* ZrCo3B2 (P6/mmm), +2% uniaxial strain along [11-20]: DFT-PBEsol cell volume per atom 10.1 Å³/atom; vs lab value: unstrained ZrCo3B2 (P6/mmm): volume = 10.39 Å³/atom (diffraction)
* ordered W0.5Mo0.5S0.5Se1.5 (P3m1), uniaxial [11-20] strain of -1.6%: GFN1-xTB (tight binding) cell volume per atom 18.6 Å³/atom
* BaSrTiSnO6 (Pmmm), (100) plane strained biaxially by -1.2%: rigid-ion Morse (force field) cell volume per atom 12.9 Å³/atom
* AgPF4 (Cmmm): DFT-PBEsol cell volume per atom 14.7 Å³/atom
* 2H-AlP: DFT (LDA) cell volume per atom 20.2 Å³/atom
* TaMo3N4 (P2/m), uniaxial [001] strain of +0.75%: DFT-r2SCAN cell volume per atom 10.2 Å³/atom
* Ba8Bi4OH2 (I4/mmm): DFT-PBEsol cell volume per atom 33.9 Å³/atom
* IrNi2AgAl4 (P4/mmm): DFT (LDA) cell volume per atom 12.9 Å³/atom
* ordered Ge0.25Si0.75 (P3m1), P = 1 GPa: DFT-PBEsol cell volume per atom 20.5 Å³/atom
* SnPt2Se6 (P-3m1), (0001) plane strained biaxially by +2%: r²SCAN+D3(BJ) cell volume per atom 22.9 Å³/atom
* SnSi5C6 (C2), P = 5 GPa: PET-OMat-S (machine-learned potential) cell volume per atom 11.0 Å³/atom
* NaCl-type YSe, (001) plane strained biaxially by -1.2%: DFT (LDA) cell volume per atom 21.9 Å³/atom; vs lab value: unstrained YSe (Fm-3m): volume = 23.19 Å³/atom (diffraction)
* BaSrZr2O6 (P4/mmm), at 4.5 GPa: DFT-r2SCAN cell volume per atom 14.2 Å³/atom
* Ba2Zr2Ti3O12 (R-3), +3% uniaxial strain along [11-20]: rigid-ion Morse (force field) cell volume per atom 13.4 Å³/atom
* PtPdAu2 (P2/m), uniaxial [100] strain of +0.75%: EAM (force field) cell volume per atom 15.8 Å³/atom
* NbMo (Cmmm), (100) plane strained biaxially by -1.5%: DFT-PBEsol cell volume per atom 16.0 Å³/atom